| Compound | Symmetry | Case | Functional | Remark | Result | expt. |
|---|---|---|---|---|---|---|
| Ga₆InP₇ | I4̄m2 | - | PET-OMat-S (machine-learned potential) | - | ΔH_f -0.38 eV/atom | - |
| In₄Au₅AgSb₄ | P1̄ | biaxial ε_∥ = +1%, (100) plane | r²SCAN | - | calculated electronic band gap 0.00 eV | - |
| In₂Co₃ | P3̄m1 | - | PET-OMat-S (machine-learned potential) | - | Voigt–Reuss–Hill shear modulus 23.86 GPa; E_Hill 66.41 GPa; elastic constant C11 146.0 GPa; elastic constant C12 116.0 GPa; elastic constant C13 72.08 GPa; elastic constant C33 126.0 GPa | - |
| Cr₆HfP₄ | P6̄m2 | - | r²SCAN | - | bulk elastic modulus 233 GPa | - |
| PdK₂H₃Cl | Amm2 | - | HSE | - | ΔH_f -0.69 eV/atom | - |
| VSi | P213 | - | HSE | - | density of states N(E) averaged over approximately E_F ± 0.2 eV 0.313 states/eV per atom; Voigt–Reuss–Hill shear modulus 65.89 GPa; E_Hill 178.2 GPa; elastic constant C11 280.1 GPa; elastic constant C12 162.3 GPa; elastic constant C44 71.05 GPa | - |
| rutile CrO₂ | - | - | BEEF-vdW | not the ground state | magnetization M 0.00 μB per atom | saturation moment per atom 0.6667 μB (rutile, powder, 10 K, magnetometry) |
| ordered TiSe₁.₅Te₀.₂₅S₀.₂₅ | P1 | - | r²SCAN+D3(BJ)-ATM | - | calculated electronic band gap 0.00 eV | - |
| NiPt₂ | P3̄m1 | - | WC | - | ΔH_f -0.04 eV/atom | - |
| MoN | P6₃/mmc | - | r²SCAN | - | cell volume per atom 10.0 Å³/atom | MoN (P63mc): volume 10.01 Å³/atom (diffraction) |
| TeO₂ | P4̄2₁m | - | rev-vdW-DF2 | - | ΔH_f -1.14 eV/atom | TeO2 (P41212): formation enthalpy -323.42 kJ/mol (298 K) |
| Sr2CoIn2O6 | C2/m | - | PET-OMat-S (machine-learned potential) | - | lowest zone-centre optic mode frequency (negative when imaginary) -85.28 1/cm | - |
| Zn₃Hg₃Se₄Te₂ | P3m1 | -4.5% uniaxial deformation along [0001], cell otherwise fixed | HSE | - | calculated direct band gap 0.703 eV | - |
| ordered FeSn₀.₅Si₀.₅ | P4/mmm | - | GGA-PBEsol | - | density of states N(E) averaged over approximately E_F ± 0.2 eV 0.539 states/eV per atom; Fermi-surface average of v_F 2.678 10⁵ m/s; Voigt–Reuss–Hill shear modulus 70.40 GPa; E_Hill 188.5 GPa; elastic constant C12 103.5 GPa; elastic constant C44 55.93 GPa | - |
| IrTi | P4/mmm | uniaxial [110] strain of -0.8% | r²SCAN | - | lattice constant a 2.914 Å; lattice parameter c 3.496 Å; density 13.44 g/cm3; average nearest-neighbor distance ⟨d_NN⟩ 2.692 Å; shortest Ti–neighbor distance in the first coordination shell 2.692 Å; longest Ti–neighbour distance in the first coordination sphere 2.914 Å | unstrained IrTi (P4/mmm): a = 2.925, c = 3.446 Å (diffraction) |
| Au₇Si₂ | P3̄m1 | - | HSEsol | - | calculated electronic band gap 0.00 eV | - |